Computed values

| Crystal | Symmetry | Theory | Remark | Result | experimental value |
|---|---|---|---|---|---|
| NiScAs | Pnma, No. 62 | DFT-PBE | - | magnetic moment 0.0 μB/atom | - |
| Ba₃P₁₄ | C2, No. 5 | r²SCAN+rVV10 | - | volume 28 Å³/atom | Ba3P14 (P21/c): volume 24.94 Å³/atom (diffraction) |
| In₂Lu₄O₉ | C2/m, No. 12 | hybrid DFT (HSE06) | - | volume 13 Å³/atom | - |
| Heusler InMnAu₂ | - | DFT-PBE | - | volume 18 Å³/atom | - |
| CoK₂CsO₂ | I4/mmm, No. 139 | DFT (r2SCAN) | - | formation energy -1.2 eV/atom | - |
| AlCoMnB₂ | Cmcm, No. 63 | DFT (r2SCAN) | - | volume 9 Å³/atom | - |
| ZrNBr (zirconium nitride bromide) | R3̄m, No. 166 | DFT (r2SCAN) | - | volume 19 Å³/atom | ZrNBr (Pmmn): volume 21.37 Å³/atom (diffraction) |
| sodium jarosite (NaFe₃S₂O₁₄H₆) | - | DFT (r2SCAN) | - | density 3.16 g/cm³; energy above competing phases -9 meV/atom; cohesive energy 4.34 eV/atom | density 3.18 g/cm³ (natrojarosite) |
| Sc₂Ho₄O₉ | C2/m, No. 12 | DFT (r2SCAN) | 4f moments left out | magnetic moment 0.0 μB/atom | - |
| Cu7Sb2S9 | C2 | DFT-PBE | - | magnetic moment 0.0 μB/atom | - |
| HfTiS2 | P-6m2 | DFT (r2SCAN) | - | shear modulus 102 GPa; Young's modulus 251 GPa | - |
| FeW₆P₂ | P4̄m2, No. 115 | DFT (r2SCAN) | - | volume 15 Å³/atom | - |
| AcTaO4 | C2/c | DFT (r2SCAN) | - | formation energy -3.5 eV/atom | - |
| LiFe2F6 | P312 | r²SCAN+U | the magnetic order is undecided | largest atomic moment 4.07 μB; magnetisation 0.00 T; lead of parallel spins over the best other order -1 meV per magnetic atom | - |
| CsCl-type iron monoaluminide | - | DFT-PBE | - | largest atomic moment 0.73 μB; magnetisation 0.34 T; size of the spin polarisation at Fermi level 76 %; lead of parallel spins over the best other order 2 meV per magnetic atom | ordered moment 0 μB (for Fe) |
| BeMgF₄ | Cmcm, No. 63 | DFT (r2SCAN) | - | volume 11 Å³/atom | - |
| AuSbTe | C2/m, No. 12 | r²SCAN+rVV10 | - | magnetic moment 0.0 μB/atom | - |
| LiTl2FeCl6 | P4/mbm | r²SCAN+U+rVV10 | - | volume 23 Å³/atom | - |
| cinnabar (mercury sulfide) | - | DFT (r2SCAN) | - | volume 25 Å³/atom | volume 23.55 Å³/atom (diffraction) |
| AlPtMg | F4̄3m, No. 216 | DFT (r2SCAN) | - | density 7.39 g/cm³; cohesive energy 4.44 eV/atom; states at Fermi level 0.428 per eV per atom | - |
| Rb₂CsP | Fm3̄m, No. 225 | r²SCAN+rVV10 | - | density 3.87 g/cm³; energy above competing phases 0 meV/atom; cohesive energy 1.81 eV/atom | - |
| P₂Te₃ | Cm, No. 8 | r²SCAN+D4 | - | formation energy 0.2 eV/atom | - |
| SnPt₂Ca₂Si | P2₁, No. 4 | DFT (r2SCAN) | - | formation energy -0.9 eV/atom | - |
| beta-gallium oxyhydroxide | - | hybrid DFT (HSE06) | - | computed band gap 5.0 eV | GaO(OH) (Pnma): band gap 4.9 eV (nanostructure, UV-vis absorption) |